First-principles data

| Formula | Space group | Case | Theory | Remark | Result | experiment |
|---|---|---|---|---|---|---|
| orthorhombic Ni5ZnAl2 | Pbam | (031) face, spin-restricted | r2SCAN+rVV10 | - | surface energy 2.47 J/m2 | - |
| orthorhombic Ba2CuGeSi2 | Fmmm | (010) face | r²SCAN | - | surface energy 0.94 J/m2 | - |
| orthorhombic HoAlO3 (holmium aluminate) | Pnma | - | r2SCANh | - | formation energy -3.71 eV/atom | - |
| delafossite CuFeO2 | R-3m | - | Boltzmann equation in r2SCAN+U | - | share of the lattice thermal conductivity that is tunnelling between modes at 300 K by the Boltzmann equation in r2SCAN+U 0.69 %; mean width of the phonons, as a share of their frequency, at 300 K by the Boltzmann equation in r2SCAN+U 2.04 % | - |
| orthorhombic CsHg3Bi | Cmcm | - | r2SCAN+rVV10 | - | volume 32.9 Å³/atom | - |
| orthorhombic SrTm2O4 | Pnma | - | r²SCAN | - | bulk modulus 135 GPa | - |
| tetragonal Mg2HgCdS4 | I-42m | - | HSE06 | - | calculated least direct gap 2.58 eV | - |
| monoclinic Y4Cu2Cd3 | P2/m | - | r²SCAN | - | bulk modulus 62 GPa | - |
| TiNb5 | Cmmm | (131) surface | r²SCAN | - | surface energy 2.16 J/m2 | - |
| rhombohedral Pd3S2 | R32 | - | r²SCAN | - | shear modulus 34 GPa; Young's modulus 93 GPa | - |
| AgCuCdSiS4 | I-4 | - | phonons at Γ and the response to a field (r2SCAN) | - | static permittivity, as AMSET was given it 9.4; polar phonon's effective energy 28 meV | - |
| triclinic InSe3 | P1 | - | Boltzmann equation in r2SCAN+rVV10 | - | share of the lattice thermal conductivity that is tunnelling between modes at 300 K by the Boltzmann equation in r2SCAN 5.28 %; ratio of the lattice thermal conductivity in r2SCAN with dispersion forces at 300 K in the best direction to that in the worst 4.07; lattice thermal conductivity in its worst direction at 300 K by the Boltzmann equation in r2SCAN 0.50 W/(m K); mean width of the phonons, as a share of their frequency, in r2SCAN with dispersion forces at 300 K 2.2 % | - |
| tetragonal In2AlSb3 | I-4m2 | - | HSE06 | - | calculated band gap 0.94 eV | - |
| β-diniobium carbide | - | (10-10) face | r²SCAN | - | surface energy 3.10 J/m2 | - |
| triclinic Bi3TaO7 | P-1 | - | r2SCAN+rVV10 | - | bulk modulus 55 GPa | - |
| trigonal SrScIO6 | P-31c | - | an optimally tuned hybrid with spin-orbit coupling | - | calculated band gap 5.86 eV | - |
| tetragonal ScZr2In | I4/mmm | - | r2SCAN+rVV10 | - | bulk modulus 89 GPa | - |
| pseudobrookite-type iron dititanate | - | - | derived from Berry phases for the Born charges (r2SCAN+U) | - | largest principal Born charge of Ti 6.07 e | - |
| L12 YTl3 | - | (111) face | r²SCAN | - | work function 3.78 eV | - |
| PrGeO | R-3m | - | r²SCAN | - | least Grüneisen parameter of a zone-centre line above 50 cm⁻¹ 0.74; highest zone-centre line's Grüneisen parameter 0.74; highest zone-centre line's slope with pressure 3.07 cm⁻¹ per GPa; highest vibration at Γ, without the longitudinal shift 403 cm⁻¹; slope with pressure of the highest Raman-active line 3.07 cm⁻¹ per GPa; bulk modulus under hydrostatic pressure 97 GPa | - |
| A15 V3Pt | Pm-3n | - | r²SCAN | - | formation energy -0.50 eV/atom | - |
| tetragonal BaZn2Sn2 | P4/nmm | (111) face | r²SCAN | - | surface energy 0.67 J/m2 | - |
| hexagonal LaRh3Ge2 | P6_3/mmc | - | r²SCAN | - | shear modulus 43 GPa; Young's modulus 117 GPa | - |
| orthorhombic MgSiN2 | Pna21 | - | HSE06 | - | calculated band gap 5.55 eV | band gap = 5.6 eV (wurtzite-type superstructure, orthorhombic, powder, X-ray absorption and emission spectroscopy) |
| monoclinic Ca2NdTaO6 | Pc | - | DD-RSH-CAM | 4f levels left out | calculated band gap 7.39 eV | - |
| Ba2TaO4 | I4/mmm | - | r²SCAN | - | shear modulus 57 GPa; Young's modulus 149 GPa | - |
| monoclinic CaSmMgNbO6 | Pc | (11-3) face | r²SCAN | - | surface energy 1.42 J/m2 | - |
| hexagonal Zr6ZnBi2 | P-62m | - | r2SCAN, intrinsic part, bands filled at 300 K | - | spin Hall conductivity in r2SCAN with the spin along its own flow 17 ħ/e S/cm; spin Hall conductivity in r2SCAN -53 ħ/e S/cm | - |
| trigonal FeAl2Se4 | P-3m1 | - | r2SCAN+rVV10 | - | free path beyond which half of the heat is carried at 300 K by the Boltzmann equation in r2SCAN 26.5 nm; share of the heat-carrying phonons' scattering that is by four-phonon collisions at 300 K by the Boltzmann equation in r2SCAN 12.5 % | - |
| trigonal Rb2PtC2 | P-3m1 | - | Boltzmann equation in r2SCAN | - | share of the lattice thermal conductivity that is tunnelling between modes at 300 K by the Boltzmann equation in r2SCAN 1.86 %; ratio of the best direction's lattice thermal conductivity to the worst's at 300 K by the Boltzmann equation in r2SCAN 11.49; lattice thermal conductivity in its worst direction at 300 K by the Boltzmann equation in r2SCAN 1.44 W/(m K); mean width of the phonons, as a share of their frequency, at 300 K by the Boltzmann equation in r2SCAN 2.38 %; mean lattice thermal conductivity at 300 K by the Boltzmann equation in r2SCAN 6.48 W/(m K); mean lattice thermal conductivity in r2SCAN at 300 K in grains of 20 nm 3.65 W/(m K) | - |
| tetragonal Zr3SiO8 | I-42m | - | HSE06 | without LO-TO splitting | highest zone-center phonon 853 cm-1 | - |
| orthorhombic Zn2PN3 | Cmc2_1 | - | Boltzmann equation in r2SCAN | - | share of the lattice thermal conductivity that is tunnelling between modes at 300 K by the Boltzmann equation in r2SCAN 0.64 %; ratio of the best direction's lattice thermal conductivity to the worst's at 300 K by the Boltzmann equation in r2SCAN 1.26; lattice thermal conductivity in its worst direction at 300 K by the Boltzmann equation in r2SCAN 26.75 W/(m K); mean width of the phonons, as a share of their frequency, at 300 K by the Boltzmann equation in r2SCAN 1.06 %; mean lattice thermal conductivity in r2SCAN at 300 K 30.0 W/(m K) | - |